First-principles data

[DFT-HSE06] Pd3Ag in Pm-3m, (111) surface, 6.8 Å film: calculated E_gap = 0.00 eV
[DFT-PBEsol] Ca4Au5In in P4/mmm, (110) surface, 5.0 Å film: calculated E_gap = 0.00 eV
[DFT-HSE06] GaTi4C2Se in P-6m2: calculated E_gap = 0.00 eV
[r²SCAN+SOC] Pt2Sn in I4/mmm, (100) surface, 5.9 Å film: calculated E_gap = 0.00 eV
[DFT-PBEsol] Co3Cu in P4/mmm, (110) surface, 5.2 Å film: calculated E_gap = 0.00 eV
[DFT-PBEsol] ordered Al0.25In0.25Ga0.5As in P-42m: calculated E_gap = 0.43 eV
[HSE06+D3(BJ)] Bi2Sb2S3Se3 in Pmc21: calculated E_gap = 1.53 eV
[HSEsol] orthorhombic perovskite InBiO3 in Pna21, (100) surface, 8.9 Å thick layer: calculated E_gap = 3.47 eV
[HSEsol] RuO2 in P42/mnm: calculated E_gap = 0.00 eV [experimental value: band gap 0 eV (a metal, no gap)]
[DFT-HSE06] PtAu3 intermetallic, (11-20)-oriented slab, ~7 Å thick ({110} of the parent cubic lattice): calculated E_gap = 0.00 eV
[DFT-HSE06] Y2Ag2Sn in P4/mbm, (100) surface, 11.4 Å film: calculated E_gap = 0.00 eV
[HISS] CoPt4Ni4 intermetallic in I4/mmm, (100) surface, 11.9 Å thick layer: calculated E_gap = 0.00 eV